Simulation summary

| Compound | Space group | Case | Theory | Result | lab value |
|---|---|---|---|---|---|
| tetragonal Zn₂SSe | P4̄m2 | - | Stillinger-Weber (force field) | C44 32.54 GPa; Poisson's ratio (Voigt–Reuss–Hill average) 0.333; longitudinal sound speed in the polycrystalline material 5.002 km s⁻¹; vt (polycrystal) 2.502 km s⁻¹; Debye temperature from elastic constants 301.2 K | - |
| 1T-hafnium(IV) selenide | - | - | CHGNet 0.3.0+D3(BJ) (machine-learned potential) | C44 7.03 GPa; Poisson's ratio (Voigt–Reuss–Hill average) 0.337 | - |
| CsCl-type nickel monoaluminide | - | - | DFT-PBEsol | C44 129.0 GPa; unscreened plasma energy averaged over polarisation directions 7.247 eV; direction-averaged ρλ 7.249 10⁻¹⁶ Ω m²; Poisson's ratio (Voigt–Reuss–Hill average) 0.305; longitudinal sound speed in the polycrystalline material 6.770 km s⁻¹; vt (polycrystal) 3.589 km s⁻¹ | C44 112.1 GPa (B2), Poisson's ratio 0.313 (polycrystal, 295 K) |
| hexagonal BaSnS₃ | P6₃/mmc | - | revPBE | C44 -200.3 GPa | - |
| trigonal K₃NaS₂O₈ | P3̄m1 | - | SevenNet-0+D3(BJ) (machine-learned potential) | C44 17.62 GPa; Poisson's ratio (Voigt–Reuss–Hill average) 0.260; longitudinal sound speed in the polycrystalline material 4.896 km s⁻¹; vt (polycrystal) 2.787 km s⁻¹; Debye temperature from elastic constants 377.3 K | - |
| La2NiSiO6 | P4/mmm | - | PET-OMat-S (machine-learned potential) | C44 76.75 GPa | - |
| tetragonal Co₂ZrV₂ | I4/mmm | - | PET-OMat-S (machine-learned potential) | C44 44.44 GPa; Poisson's ratio (Voigt–Reuss–Hill average) 0.395; longitudinal sound speed in the polycrystalline material 5.369 km s⁻¹; vt (polycrystal) 2.236 km s⁻¹; Debye temperature from elastic constants 306.9 K | - |
| Cu2HgBr4 | I-42m | - | DFT-PBEsol | C44 6.70 GPa; Poisson's ratio (Voigt–Reuss–Hill average) 0.342; longitudinal sound speed in the polycrystalline material 2.176 km s⁻¹; vt (polycrystal) 1.066 km s⁻¹; Debye temperature from elastic constants 119.4 K | - |
| trigonal Sn₃N₄ (tritin tetranitride) | P31c | - | PET-OMat-S (machine-learned potential) | C44 46.96 GPa; Poisson's ratio (Voigt–Reuss–Hill average) 0.321; Vickers hardness predicted by an empirical model 7.159 GPa; longitudinal sound speed in the polycrystalline material 5.649 km s⁻¹; vt (polycrystal) 2.903 km s⁻¹; Debye temperature from elastic constants 373.7 K | Sn3N4 (Fd-3m): Vickers hardness 11 GPa (load 1 N) |
| Au (gold) | - | - | WC | C44 35.10 GPa; Poisson's ratio (Voigt–Reuss–Hill average) 0.435; longitudinal sound speed in the polycrystalline material 3.286 km s⁻¹; vt (polycrystal) 1.113 km s⁻¹; Debye temperature from elastic constants 146.2 K | C44 42 GPa (fcc), Poisson's ratio 0.44 (293 K), longitudinal speed of sound 3240 m/s (293 K, hard drawn), transverse speed of sound 1.2 km/s (polycrystal, 295 K), Debye temperature 162 K (fcc) |
| B2 cobalt monoaluminide | - | - | rev-vdW-DF2 | C44 144.0 GPa; Poisson's ratio (Voigt–Reuss–Hill average) 0.248; longitudinal sound speed in the polycrystalline material 7.332 km s⁻¹; vt (polycrystal) 4.245 km s⁻¹; Debye temperature from elastic constants 623.1 K | Debye temperature 630 K (calorimetric, adiabatic low-temperature calorimetry) |
| tetragonal Sn₂SSe | P4/mmm | in the unit cell of Cd₂SSe | SevenNet-l3i5 (machine-learned potential) | C44 1.67 GPa | - |